Calculated properties

Formula, Symmetry, System, Functional, Result, lab value
Sc₂O₂S, "P-3m1, no. 164", -, r2SCAN, energy above hull 7 meV/atom; cohesive energy 6.67 eV/atom; density 3.78 g/cm³, -
Na₂CaPuCl₈, "P2/m, no. 10", -, r2SCAN+rVV10, volume 27.3 Å³/atom, -
layered LiCrO₂, -, -, r2SCAN+U, shear modulus 86.9 GPa; Young's modulus 216 GPa; Poisson ratio 0.24; density 4.33 g/cm³; hydrostatic bulk modulus 136 GPa; universal anisotropy index 0.81, "bulk modulus 161 GPa (powder, 300 K, synchrotron X-ray diffraction in a diamond anvil cell with neon)"
CsCaBiF6, Imma, -, r2SCAN, volume 23.0 Å³/atom, -
CsCd₃Br₇, "C2/m, no. 12", -, r2SCAN+rVV10 shifted to the HSE06 gap, refractive index at 589 nm (at 38° from a) 1.97; refractive index at 589 nm (at 30° from c) 2.08; refractive index at 589 nm (along b) 2.10, -
C10H8MnO6, C2/c, -, r2SCAN+rVV10, nearest neighbours (H–C) 1.08 Å; nearest neighbours (C–O) 1.26 Å; nearest neighbours (C–C) 1.39 Å; nearest neighbours (Mn–O) 2.04 Å, -
Pt₃Au, "R-3m, no. 166", -, r2SCAN, mean Bader charge (Pt) -0.01 e; mean Bader charge (Au) 0.04 e, -
CeRhIn, "P-62m, no. 189", -, r2SCAN, formation energy -0.78 eV/atom, -
Cs₄TlF₅, "I4, no. 79", -, HSE06, computed band gap 5.89 eV, -
Nb₃NiAl₃Si₂, "P-62m, no. 189", -, r2SCAN, quadrupole coupling size (Ni) 2.10 MHz; highest NQR line (Ni) 1.05 MHz; field gradient Vzz (Al) -1.01 ×10²¹ V/m²; field gradient's asymmetry (Al) 0.01; quadrupole coupling size (Al) 3.59 MHz; highest NQR line (Al) 1.08 MHz, -
Ti5VRu4, P4/mmm, 99Ru Mössbauer spectrum, r2SCAN, mean isomer shift against Ru metal 0.03 mm/s, -
MnPtCu₄, "C2/m, no. 12", -, r2SCAN, states at Fermi level with spin-orbit coupling 0.35 per eV per atom; cohesive energy with spin-orbit coupling 4.14 eV/atom, -
Pu₂TcIn, "P4/mmm, no. 123", -, r2SCAN, "electrons per atom (filled shells, In 5s) 1.0; band centre from the Fermi level (filled shells, In 5s) -5.32 eV; electrons per atom (filled shells, In 5p) 1.7; band centre from the Fermi level (filled shells, In 5p) -2.21 eV", -
Tl₃AsSe₄, "Pnma, no. 62", -, r2SCAN+rVV10, energy above hull 0.0 meV/atom; cohesive energy 2.95 eV/atom; density 7.02 g/cm³; formation energy with spin-orbit coupling -0.282 eV/atom, -
In3V2F9, R-3c, -, r2SCAN+U, gap slope with pressure -7.4 meV/GPa; computed gap slope with log volume 0.09 eV; computed least direct gap slope with log volume 0.06 eV; log moment slope with log volume -0.01; hydrostatic bulk modulus 12.8 GPa, -
Cu₄Au₄Ge, "I4/mmm, no. 139", -, r2SCAN, mean Bader charge (Cu) 0.23 e; mean Bader charge (Au) -0.34 e; mean Bader charge (Ge) 0.45 e, -